Calculated properties

YMg<sub>2</sub> (space group I4/mmm)
functional: HSE06
volume per atom: 26.2 Å³ per atom
observed: YMg2 (P63/mmc): volume 25.65 Å³/atom (diffraction)